Benchmark for Nb2CS2 (R-3m)

Volume
- calculated, optB86b-vdW: 15.86 Å³/atom
- calculated, r²SCAN+D3(BJ): 15.78 Å³/atom
- calculated, r²SCAN+rVV10: 15.99 Å³/atom
- calculated, PBE+D3(BJ): 15.24 Å³/atom
- calculated, r²SCAN+D3: 15.72 Å³/atom
- calculated, rev-vdW-DF2: 15.77 Å³/atom
- calculated, DFT-r2SCAN: 16.48 Å³/atom
- calculated, vdW-DF3-opt2: 15.64 Å³/atom
- calculated, r²SCAN+D4: 16.11 Å³/atom
- experiment: 15.76 Å³/atom (diffraction)

Lattice constant c
- calculated, r²SCAN+D3(BJ): 25.45 Å
- calculated, PBE+D3(BJ): 24.98 Å
- experiment: 25.465 Å (diffraction)

Lattice constant a
- calculated, r²SCAN+D3(BJ): 3.277 Å
- calculated, PBE+D3(BJ): 3.251 Å
- experiment: 3.274 Å (diffraction)